Computed values

| crystal | space group | case | functional | remark | result | measured |
|---|---|---|---|---|---|---|
| tetragonal TiCoNiAl | P4₂22 | - | WC | - | DOS near EF (about ±0.4 eV) 0.835 states/eV per atom | - |
| orthorhombic BaPbSn₂O₆ | Pmm2 | (010) in-plane biaxial strain of -1.5% | DFT-PBEsol | - | CBM effective mass 0.24 m0 | - |
| triclinic K₃NaAg₂SbBi | P1 | - | DFT-r2SCAN | - | E_form -0.44 eV/atom | - |
| ScTiPbN | P63mc | - | r2SCAN+SOC | doubtful | energy per atom referenced to the P-3m1-ordered phase with 0% unlike pairs 14.31 meV per atom | - |
| tetragonal CoCuAl | I4mm | - | PET-OMat-S (machine-learned potential) | - | lowest q = 0 optical phonon frequency ν_opt (minus sign if imaginary) 196.7 1/cm | - |
| triclinic C₁₂H₈Br₂CuN₄ | P-1 | - | rVV10 | - | magnetic moment per atom 0.04 μ_B/atom | - |
| trigonal MgCd₃SSe₃ | P3m1 | (0001) in-plane biaxial strain of -4.5% | r2SCAN+rVV10 | - | orientationally averaged effective hole mass (harmonic average) 0.355 m0; strain energy 31.64 meV per atom; ⟨σ∥⟩ (tension positive) -4.150 GPa | - |
| orthorhombic Ca₂SnSe₄ | Cmmm | - | DFT-HSE06 | - | calculated energy gap 1.23 eV | - |
| WInO4 | P-3m1 | - | DFT-PBEsol | doubtful | orientationally averaged effective hole mass (harmonic average) 2.560 m0 | - |
| monoclinic C₁₀H₈N₂S₂ | P2₁/c | - | r2SCAN+D3(BJ) | - | orientationally averaged effective hole mass (harmonic average) 1.254 m0 | - |
| monoclinic C₁₀H₂₄N₂NiO₆ | C2 | 1 GPa | HISS | - | calculated energy gap 6.64 eV | - |
| triclinic C₈H₈N₁₈O₈ | P-1 | - | SevenNet-0+D3(BJ) (machine-learned potential) | doubtful: it relaxed to a cell whose proportions differ from the given one's by over 8% | cell volume per atom 10.9 Å^3/atom | volume 10.31 Å³/atom (85 K, diffraction) |